Computed values

- HMgPRa in P3m1, trigonal: GGA-PBEsol (remark: without LO-TO splitting) top optical phonon 938 cm⁻¹
- CaRhAl in P-62m: PET-MAD-S 1.6 (machine-learned potential) (remark: without LO-TO splitting) top optical phonon 339 cm⁻¹
- CaPbSSe in R3m, rhombohedral: GGA-PBEsol (remark: without LO-TO splitting) top optical phonon 215 cm⁻¹
- S<sub>2</sub>Zr in P6<sub>3</sub>mc, hexagonal, +3% uniaxial strain along [11-20]: rVV10 (remark: without LO-TO splitting) top optical phonon 323 cm⁻¹ [observed: unstrained S2Zr (1T trigonal, P-3m1): highest zone-centre phonon = 334 cm⁻¹ (300 K, micro-Raman spectroscopy)]
- Au<sub>2</sub>CuTi in P4/mmm, tetragonal: PET-OMat-S (machine-learned potential) (remark: without LO-TO splitting) top optical phonon 201 cm⁻¹
- PbGe4 in R3m: PET-OMat-S (machine-learned potential) (remark: without LO-TO splitting) top optical phonon 257 cm⁻¹
- ordered Mg<sub>0.2</sub>Cd<sub>0.8</sub>O in I4/m, tetragonal, +2% biaxial strain in the (100) plane: GGA-PBEsol (remark: without LO-TO splitting) top optical phonon 438 cm⁻¹
- ScTe in P6<sub>3</sub>/mmc, hexagonal, -0.8% biaxial strain in the (0001) plane: HSE (remark: without LO-TO splitting) top optical phonon 227 cm⁻¹